First-principles data

Ag substituting for Hg in monoclinic HgZn2S3 [P21, No. 4] (sublattice concentration 1/4) was studied in DFT-LDA (remark: doubtful: it includes the strain energy of another functional's geometry), where its energy of substitution equals 0.83 eV.

The (1 0 0) face of orthorhombic Mg2InBi [Pmmn, No. 59] (10.5 Å thick layer) was studied in SOGGA (remark: doubtful: the cells may differ in a second way, such as a distortion that only some of them made, so their differences needn't come from the stated change), where its DOS near E_F (about ±0.2 eV) equals 0.426 states/eV per atom.

orthorhombic CuBSSe [I212121, No. 24] was studied in PBEsol+D3(BJ) (remark: doubtful: it includes the strain energy of another functional's geometry), where its ΔE_f equals -0.28 eV per atom.

Zr substituting for La in La2Au4ZnGa3 [C222] (1 in 6) was studied in MACE-MPA-0 (machine-learned potential), where its energy of substitution equals 2.07 eV.

cubic La3GaO [Pm-3m, No. 221] was studied in WC, where its DOS near E_F (about ±0.4 eV) equals 0.688 states/eV per atom.

Within r2SCAN-L, the (1 1 0) face of tetragonal AgSn4Se5 [I4/m, No. 87] (13.0 Å thick layer) is found to have an E_vac − E_F of 4.53 eV.

A (001)-oriented slab of Ta2Pt4Ni3 (thickness: approx. 8 Å, indexing: ordered cell) was studied in r2SCAN meta-GGA, where its E_vac − E_F equals 4.87 eV.

monoclinic Cs2ZnSnTe2Se2 [C2, No. 5] was studied in r2SCAN+D3(BJ)+SOC, where its direction-averaged hole mass m_h (harmonic mean) equals 0.542 m₀ and its ΔE_mix vs. I-42m Cs2ZnSnTe4 and I-42m Cs2ZnSnSe4 equals 15.83 meV atom⁻¹.

Within BLYP, a neutral Mg vacancy (next to 1 Ga, 10 Mg and 1 Sn) in Mg14GaSn [P-6m2] (32-atom cell) is found to have a DOS near E_F (about ±0.4 eV) of 0.430 states/eV per atom.

Experiment gives SrSnO3 (Pnma) an ionisation energy of 8.024 eV (film, 11 nm, in situ UPS). Within DFT (PBEsol), the (11-20) face of rhombohedral SrSnO3 [R-3c, No. 167] (8.6 Å thick layer) is found to have an ionisation energy of 6.16 eV.

A neutral Ga antisite on the P site in orthorhombic Ga3AlPAs3 [Pmm2, No. 25] (supercell size: 32 atoms) was studied in DFT (PBEsol), where its theoretical maximum gap around the Fermi energy equals 0.378 eV and its theoretical electronic gap between occupied and empty levels equals 0.000 eV.

The (1 1 0) face of tetragonal Ti3RhZn2 [P4mm, No. 99] (4.4 Å thick layer) was studied in SevenNet-0 (machine-learned potential), where its specific surface energy equals 1.33 J/m².

Within r2SCAN meta-GGA, PbSnSeTe [Pmm2] is found to have a ΔE_f of -0.45 eV per atom.

Within DFT (PBEsol), a neutral Ca vacancy in tetragonal Ca2Pt4SnSi3 [P-4m2, No. 115] (relative to the pure elements, supercell of 30 atoms) is found to have a ΔE_f of 3.61 eV.

Within HISS, Cd substituting for Ga in a sheet of GaSF (sublattice concentration 1/12) is found to have an ionisation energy of 9.40 eV.

monoclinic Y2NiSi2 [C2/m, No. 12] was studied in HSE06 hybrid DFT (remark: doubtful: it includes the strain energy of another functional's geometry), where its ΔE_f equals -0.89 eV per atom.

Within GAM, tetragonal Y5Ru4Ga [P4/mmm, No. 123] is found to have a theoretical energy gap of 0.00 eV.

As measured, SiC (4H, P63mc) has an electron affinity of 3.2 eV. The (0 1 0) face of monoclinic SiC [Cm, No. 8] (4.4 Å thick layer) was studied in WC, where its EA equals 4.86 eV.

A neutral Sr vacancy (next to 3 Ca, 12 Rh and 1 Sr) in Sr3CaRh8 [Cm] (36-atom cell) was studied in DFT (PBEsol) (remark: doubtful: the average over energy may be far from the value at the Fermi level itself, and can even change the other way), where its DOS near E_F (about ±0.4 eV) equals 1.222 states/eV per atom.

Within HSE06 hybrid DFT, ScInSe2 [R-3m] is found to have a ΔE_f of -1.35 eV per atom.

Within HSE06 hybrid DFT, tetragonal HfNb5B4 [P4/m, No. 83] is found to have a ΔE_f of -0.71 eV per atom.

Al substituting for Cr in monoclinic CrWN2 [Cm, No. 8] (sublattice concentration 1/8) was studied in HSE06 hybrid DFT, where its DOS near E_F (about ±0.4 eV) equals 0.160 states/eV per atom, its spin polarization near the Fermi level equals 8.17 %, its total spin magnetic moment of the cell equals 3.17 μ_B and its largest on-site spin moment equals 3.013 μ_B.

Within r2SCAN+rVV10, the (1 0 0) face of tetragonal PbTe3 [P4/nmm, No. 129] (6.7 Å thick layer) is found to have an E_vac − E_F of 4.82 eV.

Within DFT (PBEsol), the (1 1 0) face of cubic TiVRhGa [F-43m, No. 216] (4.3 Å thick layer) is found to have a DOS near E_F (about ±0.2 eV) of 0.919 states/eV per atom, a spin polarization near the Fermi level of 29.59 % and a largest on-site spin moment of 2.019 μ_B.